First-principles data

crystal  symmetry  case  experiment  functional  remark  result
Ga₂In₂N₃As  Cm, monoclinic  -  -  PBEsol  -  shear sound speed (polycrystalline) 2.372 km s⁻¹; θD from the mean sound velocity 316.1 K
Li₂TlSb  Fm-3m, cubic  -  -  r2SCAN  -  average volume per atom 21.8 Å3/atom
ordered Nb₀.₂₅Ta₀.₇₅  P4₂/mmc, tetragonal  -  -  HSEsol+SOC  -  calculated band-gap energy 0.00 eV
RuIr  P4/mmm  -  -  PET-OMAD-S (machine-learned potential)  -  VRH shear modulus G 255.0 GPa; polycrystalline Young's modulus (Hill) 613.7 GPa; c11 706.2 GPa; c12 131.7 GPa; c13 200.2 GPa; c33 625.4 GPa
VRuTaO₆  P4₂nm, tetragonal  -  -  AM05  -  magnetization M 0.00 μ_B/atom
chalcopyrite CuInS2  I-42d  -  volume 21.22 Å³/atom (diffraction)  r2SCAN  -  average volume per atom 21.2 Å3/atom
Cd4SSe2Te  P3m1  -  -  PET-OMat-S (machine-learned potential)  -  formation enthalpy -0.57 eV atom⁻¹
CdZn₄Se₄Te  R3m, rhombohedral  +1.6% equibiaxial strain in (11-20)  -  Stillinger-Weber (force field)  without LO-TO splitting  highest-frequency Γ mode without LO–TO splitting 320 1/cm
In₂BP₂Sb  P3m1, trigonal  -  -  PBEsol  -  average volume per atom 23.1 Å3/atom
MgAl₂SeS₃  Cm, monoclinic  -  -  r2SCAN+D3(BJ)-ATM  -  εs 7.0
rhombohedral LaAlO₃  -  -3% equibiaxial strain in (0001)  unstrained LaAlO3 (R-3c): volume 11.05 Å³/atom (diffraction)  r2SCAN  -  average volume per atom 10.4 Å3/atom
Ga₅AlAs₄Sb₂  Pmm2, orthorhombic  -  -  PBEsol  doubtful: the gap is so narrow that the bands may be crossed or inverted  calculated band-gap energy 0.10 eV
NbPt3  Pm-3m  -  NbPt3 (P21/m): volume 15.35 Å³/atom (diffraction)  SCAN  -  average volume per atom 15.2 Å3/atom
Al₃Ga₅C₂O₈  P1, triclinic  -  -  PBEsol  -  average volume per atom 13.2 Å3/atom
CuAgIn2Se2Te2  P1  +2.25% shear strain between [010] and [100]  -  PBEsol+D3  doubtful: the gap is so narrow that the bands may be crossed or inverted  calculated band-gap energy 0.04 eV
RbCsBr2  R-3m  -  -  r2SCAN0+SOC  -  calculated lowest direct bandgap 6.280 eV
ThTlInF₆  P-6, hexagonal  -  -  SevenNet-l3i5 (machine-learned potential)  -  formation enthalpy -3.12 eV atom⁻¹
CrFe2Pd2  I4/mmm  at 4.5 GPa  -  r2SCAN  doubtful  lattice parameter a 2.687 angstrom; unit cell dimension c 18.43 angstrom; crystal density 9.401 g/cm³; average nearest-neighbor distance 2.606 angstrom; distance from chromium to the closest atom in its first coordination shell 2.597 angstrom; longest Cr bond length in the first coordination shell 2.687 angstrom
Al₇As₆Sb  R3m, rhombohedral  -  -  PET-OMAD-S+D3(BJ) (machine-learned potential)  without LO-TO splitting  highest-frequency Γ mode without LO–TO splitting 388 1/cm
AgGa₃As₂Se₂  P-4m2, tetragonal  +2.4% equibiaxial strain in (110)  -  HSE06  -  calculated lowest direct bandgap 0.740 eV; strain energy per atom 7.253 meV atom⁻¹; average in-plane normal stress (+ tensile, − compressive) 1.962 GPa
Mg₂Hg₂TeSe₃  Cm, monoclinic  -  -  r2SCANh  doubtful: it includes the strain energy of another functional's geometry  ΔH_mix relative to MgHgSe₂ (Cm) and MgHgTe₂ (Cm) 11.60 meV atom⁻¹
Ca₂AlC₄  I4/mmm, tetragonal  -  -  SevenNet-0 (machine-learned potential)  -  formation enthalpy 1.39 eV atom⁻¹
PtNi₄  I4/m, tetragonal  ε = -4.5% along [110], all other strain components zero  -  MEAM (force field)  -  strain energy per atom 25.27 meV atom⁻¹; applied uniaxial stress (σ > 0 for tension) -16.23 GPa
ordered Mg₀.₇₅Zn₀.₂₅O  Pm-3m, cubic  +2% equibiaxial strain in (001)  -  HSE06  -  calculated band-gap energy 3.82 eV